monoclinic Pb6 S5 Se1 (space group C2/m), under biaxial strain of -1.5% in the (001) plane by PBEsol -> cell volume per atom 25.7 Å^3/atom
orthorhombic C4 Er1 Hf1 (space group Pmmm) by PBEsol -> cell volume per atom 10.0 Å^3/atom
CaMoO3 (space group Pm-3m), at 20 GPa by WC -> cell volume per atom 11.2 Å^3/atom; vs experiment: CaMoO3 (Pnma) at ambient pressure: volume 11.84 Å³/atom (diffraction)
GeSb (space group P4/mmm) by PBE -> cell volume per atom 25.4 Å^3/atom
orthorhombic Hf1 O9 Sn2 Sr3 (space group Cmmm), P = 2 GPa by PET-MAD-S 1.6 (machine-learned potential) -> cell volume per atom 13.4 Å^3/atom
SiGe (space group P-6m2) by PBEsol -> cell volume per atom 21.3 Å^3/atom
HfSiO4 (space group Cmmm) by LDA -> cell volume per atom 9.9 Å^3/atom; vs experiment: HfSiO4 (I41/amd): volume 10.73 Å³/atom (diffraction)
tetragonal Ag1 La1 Pb1 Sb1 (space group P4/nmm), under biaxial strain of +4.5% in the (110) plane by LDA -> cell volume per atom 27.1 Å^3/atom
SnSi4C5 (space group R3m), +1.6% uniaxial strain along [0001] by MACE-MPA-0 (machine-learned potential) -> cell volume per atom 11.8 Å^3/atom
vacancy-ordered double perovskite Cs2SnCl6, +1.6% [001] uniaxial strain by PBEsol -> cell volume per atom 31.0 Å^3/atom; vs experiment: unstrained Cs2SnCl6 (Fm-3m): volume 30.78 Å³/atom (diffraction)
orthorhombic Ga1 In1 P1 Sb1 (space group Pmm2) by PET-MAD-S 1.6 (machine-learned potential) -> cell volume per atom 27.1 Å^3/atom
β-Si3N4 (space group P63/m) by PBEsol -> cell volume per atom 10.5 Å^3/atom; vs experiment: volume 10.42 Å³/atom (diffraction)